According to Stillinger-Weber (force field), Cd4Hg4TeS7 (P1) has a bulk modulus of 61 GPa. According to r²SCAN, wurtzite cadmium telluride has a bulk modulus of 40 GPa. In the lab, CdTe (zincblende, F-43m) shows a bulk modulus of 42 GPa (powder, high-pressure XRD). According to GGA-PBEsol, cubic Al3MnLa (#221) has a bulk modulus of 92 GPa. According to GGA-PBEsol, rhombohedral ThBaSb2 (#166) has a bulk modulus of 49 GPa. At the PET-MAD-S 1.6 (machine-learned potential) level, hexagonal AuTi6As2 (#189) shows a bulk modulus of 142 GPa. According to GGA-PBEsol, FeIr2Pd (R-3m) has a bulk modulus of 283 GPa. According to GGA-PBEsol, GaAlBi2 (I-42d) has a bulk modulus of 42 GPa. At the MACE-MPA-0 (machine-learned potential) level, monoclinic Ge2Si2C (#8) shows a bulk modulus of 105 GPa.